First-principles data

- CsAg₃Se₂ (C2/m), (100) slab, 15.2 Å film: r2SCAN computed direct band gap 0.529 eV
- Sr2Ag2PBi (P3m1), (11-20) surface, 6.9 Å film: HSE06 computed direct band gap 1.552 eV
- AcCN₂F (P2₁/m), (010) slab, 8.2 Å film: HISS computed direct band gap 5.105 eV
- Pb4SnS5 (I4/m), (100) surface, 4.6 Å film: HISS+SOC computed direct band gap 0.838 eV
- MgCdS₂ (Pna2₁): MS-PBEl computed direct band gap 2.844 eV
- Te₂SeO₇ (Pmn2₁): HSE06+D3(BJ) computed direct band gap 4.692 eV, hole conductivity effective mass (directional harmonic mean) 1.562 mₑ
- KIBr₂ (R3̄m), (101̄0) slab, 9.1 Å film: HISS computed direct band gap 3.311 eV
- alpha-cristobalite GeO2 (P41212), (101) surface, 12.3 Å film: LDA computed direct band gap 3.485 eV; vs experiment: bulk GeO2 (rutile, P42/mnm): band gap = 4.68 eV (10 K, optical absorption)
- Hf₂SnSe₅Te (Cm): HSE06+D3 computed direct band gap 1.255 eV
- CdIn₄P₄Se (R3m), (112̄0) slab, 4.2 Å film: HSE12 computed direct band gap 2.746 eV
- Pb5Sn2Se7 (C2/m), (010) surface, 13.4 Å film: HSE06 computed direct band gap 1.107 eV
- Zn₃SSeTe (Imm2), (100) slab, 4.0 Å film: r2SCAN computed direct band gap 2.365 eV